Calculated properties

As measured, unstrained K2S (Fm-3m) has a volume of 33.65 Å³/atom (diffraction). GGA-PBE predicts that dipotassium monosulfide [Fm-3m] (+2% uniaxial strain parallel to [111]) has a V/N of 35.1 Å3/atom.

PET-MAD-S 1.6 (machine-learned potential) gives ordered Sc0.5Al0.5N [R3m] (+1.6% uniaxial strain parallel to [1-100]) a V/N of 12.5 Å3/atom.

As measured, unstrained Na2Se (Fm-3m) has a volume of 26.31 Å³/atom (diffraction). PBE+D3(BJ) gives antifluorite disodium selenide (+1% equibiaxial strain in (111)) a V/N of 25.4 Å3/atom.

Measurements on unstrained Mg (P63/mmc) find a volume of 23.24 Å³/atom (diffraction). MEAM (force field) predicts that hcp elemental magnesium (+1.5% equibiaxial strain in (0001)) has a V/N of 23.7 Å3/atom.

r²SCAN gives B2 CaCd [Pm-3m] a V/N of 27.8 Å3/atom.

As measured, PbTe (Fm-3m) at ambient pressure has a volume of 33.36 Å³/atom (120 K, diffraction). GGA-PBEsol gives rock salt lead monotelluride [Fm-3m] (P = 2 GPa) a V/N of 32.1 Å3/atom.

Experimentally, TiN (Fm-3m) has a volume of 9.51 Å³/atom (diffraction). SevenNet-0 (machine-learned potential) predicts that δ-titanium(III) nitride has a V/N of 9.6 Å3/atom.

In experiments on SrS (Fm-3m), the volume is 27.26 Å³/atom (diffraction). PET-OMat-S (machine-learned potential) predicts that rock salt strontium monosulfide [Fm-3m] has a V/N of 27.9 Å3/atom.

DFT-LDA gives Ti2CGe MAX phase [P63/mmc] (at 6 GPa) a V/N of 12.3 Å3/atom.

In the lab, ZrCu2In (Fm-3m) shows a volume of 16.15 Å³/atom (diffraction). DFT-LDA gives ZrCu2In [Fm-3m] a V/N of 15.4 Å3/atom.

GGA-PBEsol predicts that 2H-AlAuO2 [P63/mmc] has a V/N of 11.1 Å3/atom.

Experiment gives unstrained Au5Sn (R32) a volume of 17.88 Å³/atom (diffraction). MACE-MPA-0 (machine-learned potential) gives Au5Sn [R32] (+2.4% uniaxial strain along [0001]) a V/N of 19.1 Å3/atom.

r²SCAN predicts that cubic perovskite caesium calcium fluoride has a V/N of 18.5 Å3/atom.

As measured, unstrained Os (P63/mmc) has a volume of 13.98 Å³/atom (diffraction). SevenNet-0 (machine-learned potential) predicts that hcp osmium (-0.8% equibiaxial strain in (0001)) has a V/N of 14.3 Å3/atom.

In the lab, unstrained MgO (Fm-3m) shows a volume of 9.33 Å³/atom (diffraction). rev-vdW-DF2 predicts that magnesium monoxide [Fm-3m] (+1.6% uniaxial strain parallel to [001]) has a V/N of 9.6 Å3/atom.

In the lab, unstrained ZnS (P63mc) shows a volume of 19.81 Å³/atom (diffraction). DFT-LDA gives wurtzite zinc monosulfide [P63mc] (+2% equibiaxial strain in (0001)) a V/N of 19.2 Å3/atom.

Measurements on CuCl (F-43m) find a volume of 19.90 Å³/atom (diffraction). DFT-LDA gives zinc-blende CuCl [F-43m] a V/N of 17.6 Å3/atom.

In the lab, unstrained HfPtSi (Pnma) shows a volume of 15.91 Å³/atom (diffraction). rSCAN predicts that HfPtSi [F-43m] (+1.5% equibiaxial strain in (111)) has a V/N of 18.9 Å3/atom.

Measurements on unstrained ZrC (Fm-3m) find a volume of 12.98 Å³/atom (298 K, diffraction). DFT-LDA predicts that rock salt zirconium(IV) carbide (-1.5% equibiaxial strain in (001)) has a V/N of 12.1 Å3/atom.

As measured, Rb2SnCl6 (Fm-3m) has a volume of 28.94 Å³/atom (diffraction). DFT-LDA gives vacancy-ordered double perovskite rubidium hexachlorostannate(IV) [Fm-3m] a V/N of 25.9 Å3/atom.

PBEsol+D3 predicts that CaAlSiH [P3m1] (-2% equibiaxial strain in (0001)) has a V/N of 16.2 Å3/atom.

MACE-MPA-0 (machine-learned potential) predicts that LuNiBC [P4/nmm] has a V/N of 11.4 Å3/atom.

Experiment gives FeS2 (Pa-3) a volume of 13.25 Å³/atom (diffraction). GGA-PBEsol predicts that pyrite ferrous disulfide [Pa-3] has a V/N of 12.6 Å3/atom.

Experiment gives unstrained BAs (F-43m) a volume of 13.63 Å³/atom (diffraction). PBE+D2 predicts that c-boron monoarsenide (+2.4% equibiaxial strain in (111)) has a V/N of 14.2 Å3/atom.